Computed values

| Compound | Symmetry | Case | Theory | Volume [Å³/atom] | experiment |
|---|---|---|---|---|---|
| Mg-Ru-Cu compound Mg2RuCu | P4/mmm | +3% biaxial strain in the (110) plane | DFT (PBEsol) | 15.3 | - |
| BaCo2H6 (barium cobalt hydride) | P6/mmm | - | r2SCAN meta-GGA | 9.8 | - |
| V3Mn4Ga | R-3m | - | DFT (PBEsol) | 11.6 | - |
| Tl2LiMnH6 (thallium lithium manganese hydride) | P-3m1 | at 4 GPa | r2SCAN meta-GGA | 11.1 | - |
| Ag2ZnGeSe3Te | Ama2 | - | PET-OMAD-S (machine-learned potential) | 25.7 | - |
| MgZn2HgTe4 | I-4 | - | r2SCAN meta-GGA | 31.4 | - |
| Al7PSb6 | I-4m2 | +1.5% uniaxial strain along [100] | PET-MAD-S 1.6+D3(BJ) (machine-learned potential) | 27.9 | - |
| Ti3MoAl2 | P-3m1 | -1.5% uniaxial strain along [0001] | EAM (force field) | 17.6 | - |
| GeHgS2 | P3m1 | - | SCAN | 23.8 | - |
| Sc2Pd6B (scandium palladium boride) | Fm-3m | - | PET-MAD-S 1.6 (machine-learned potential) | 15.1 | - |
| Ni-Fe-Co compound NiFeCo6 | Cmmm | - | PET-OMat-S (machine-learned potential) | 11.0 | - |
| ZnGaAlS4 | I-4 | - | MACE-MPA-0 (machine-learned potential) | 21.6 | - |
| Ba2CaB2Se6 | C2/m | - | N12 | 27.0 | - |
| tetragonal calcium titanate | I4/mcm | +0.8% uniaxial strain along [100] | HSE06 hybrid DFT | 11.2 | unstrained CaTiO3 (I4/mcm): volume = 11.76 Å³/atom (298 K, diffraction) |
| ZnS (zinc sulfide) | P63mc | - | DFT (PBEsol) | 19.2 | ZnS (8-layer polytype, P63mc): volume = 19.71 Å³/atom (diffraction) |
| CdHgS2 (cadmium mercury sulfide) | Pmc21 | - | DFT (PBEsol) | 25.0 | - |
| Pb2SSe | P4/mmm | - | DFT (PBEsol) | 27.0 | - |
| Cs4AsI | Imma | - | DFT (PBEsol) | 55.5 | - |
| RuIrO4 (ruthenium iridium oxide) | Cmmm | - | r2SCAN meta-GGA | 10.6 | - |
| CuAu-ordered CuInS2 | P-4m2 | +0.8% biaxial strain in the (001) plane | rMS-RPBEl | 21.8 | unstrained CuInS2 (I-42d): volume = 21.04 Å³/atom (diffraction) |
| Ti2W2Co2NiPt | Cmmm | +0.5% biaxial strain in the (001) plane | SevenNet-0 (machine-learned potential) | 13.7 | - |
| Ba2YFe3O8 | P4/mmm | -0.75% biaxial strain in the (100) plane | CHGNet 0.3.0 (machine-learned potential) | 13.5 | - |
| C5H8NO3PS | P21/c | at 1.5 GPa | r2SCAN+D3(BJ) | 9.3 | C5H8NO3PS (P21/c) at ambient pressure: volume = 10.40 Å³/atom (200 K, diffraction) |
| Cs2KRbMg2Cd2Sb4 | Fmm2 | - | DFT (PBEsol) | 34.0 | - |